Computed values

TaWInC (P6̄m2, No. 187)
functional: r2SCAN+SOC
E_form: -0.14 eV/atom

magnesium metagermanate (MgGeO₃) (R32, No. 155)
functional: G0W0+BSE
index of refraction at 589 nm (excitons included): 1.841
experiment: MgGeO3 (phase not stated): refractive index = 1.741 (at 589 nm, least principal value)

TaPtGa (F4̄3m, No. 216), +1% uniaxial strain along [110]
functional: DD-RSH-CAM
computed min. direct gap: 1.109 eV

Heusler FeCo₂Ge, -1.2% uniaxial strain along [110]
functional: PBEsol
net magnetic moment μ: 1.34 Bohr magnetons per atom
experiment: unstrained FeCo2Ge (full-Heusler, Fm-3m): saturation moment per atom = 1.435 μB